Within r2SCAN, the (301) surface of AgInSiS4 in I-4 is found to have a surface energy of 0.46 J/m².
Within r2SCAN, LiCo3B2(11-20) in P6/mmm is found to have a work function of 4.29 eV.
Within r2SCAN, half-Heusler LiInSn is found to have a total magnetic moment per atom of 0.00 Bohr magnetons per atom.
Ag2HgGeTe4 in I-42m was studied in r2SCAN+rVV10, where its total magnetic moment per atom equals 0.00 Bohr magnetons per atom.
Within r2SCAN, delafossite AgFeO2 in R-3m is found to have a largest atomic magnetic moment of 3.88 μ_B, a magnetic polarization J of 0.00 T and an energy of the lowest non-ferromagnetic order relative to the ferromagnetic state of -40 meV per magnetic atom.
Within r2SCAN, ThTiO4(112) in I4_1/a is found to have a surface energy of 1.20 J/m².
Sr20O8(AsO3)5(AsO4)3(1-10) in P1 was studied in r2SCAN, where its surface energy equals 0.53 J/m².
Rb2Bi4O11 in C2/m was studied in r2SCAN, where its ρ equals 6.32 g/cm^3, its formation energy ΔEcp relative to the most competing phases equals 56 meV atom⁻¹ and its atomization energy per atom equals 3.54 eV/atom.
Within r2SCAN, ordered WTe0.5S1.5(0001) in P3m1 is found to have a surface energy of 0.05 J/m².
Within r2SCAN0, BeAl15Hf7AsO40 in P1 is found to have a calculated band gap Eg of 7.15 eV.
Hf2Te3(100) in P-4m2 was studied in rev-vdW-DF2, where its work function equals 4.60 eV.
Within HSE06, LuCuI4 in Pc is found to have a total magnetic moment per atom of 0.00 Bohr magnetons per atom.
Nb3Sb in Pm-3n was studied in r2SCAN, where its mean atomic volume equals 18.4 Å^3/atom. In the lab, it shows a volume of 18.19 Å³/atom (diffraction).
Within r2SCAN, Co8Ge(301) in I4/mmm is found to have a work function of 4.92 eV.
Li3CuAl2O4F2 in R-3m was studied in HSE06, where its calculated band gap Eg equals 4.07 eV.
Ca3IrN in Cmcm was studied in HSE06, where its calculated band gap Eg equals 0.00 eV.
Ta2Co5Ir in P4/mmm was studied in r2SCAN, where its mean atomic volume equals 12.5 Å^3/atom.
Within r2SCAN, CsBaSr2Mg7Al9N16 in P1 is found to have a ΔHf of -1.24 eV/atom.
Within r2SCAN, CoAlSi(110) in F-43m (no spin) is found to have a surface energy of 1.77 J/m².
Within r2SCAN+rVV10, Ba2HfS6 in P21 (no spin) is found to have a mean atomic volume of 26.8 Å^3/atom.
Within r2SCAN, BaNbO3 in P63/mmc is found to have a compression modulus of 156 GPa.
MgO(10-10) in P-6m2 was studied in r2SCAN (remark: may be polar), where its surface energy equals 1.74 J/m². In the lab, MgO (Fm-3m) shows a mean surface energy of 1 J/m² (298 K).
rutile GeO2 was studied in r2SCAN0, where its calculated band gap Eg equals 5.43 eV. In experiments on it, the band gap is 4.6 eV (rutile, single crystal, spectroscopic ellipsometry).
Nd2Te3 in Pnma was studied in r2SCAN, where its ΔHf equals -1.74 eV/atom. Experimentally, Nd2Te3 (phase not stated) has a formation enthalpy of -190 kcal/mol (298 K).